{"compound": "famatinite-type In3GaAs4", "space_group": "I-42m", "system": "neutral In-on-Ga antisite, 32-atom cell", "expt.": "undoped In3GaAs4 (alloy, F-43m): band gap 0.57 eV (13 K, photoluminescence)", "method": "HSE06", "calculated widest gap near the Fermi level [eV]": 0.589, "calculated gap between filled and empty levels [eV]": 0.589}
{"compound": "rhombohedral Ir2Pd3", "space_group": "R-3m, #166", "method": "r2SCAN", "lattice constant a [Å]": 2.745, "lattice constant c [Å]": 33.52, "density [g/cm³]": 16.03, "mean distance to the nearest neighbour [Å]": 2.706, "shortest distance between two atoms [Å]": 2.648}
{"compound": "antifluorite Mg2C", "system": "Pd_Mg center, 1/32 substitution", "method": "PBEsol+DMFT", "largest lasting moment of a d shell in the paramagnet [μB]": 0.039, "largest instantaneous moment of a d shell [μB]": 0.498}
{"compound": "YIr4Ge6", "space_group": "I-42m", "system": "(001) surface, 8.9 Å film", "method": "HSE06", "calculated band gap [eV]": 0.0}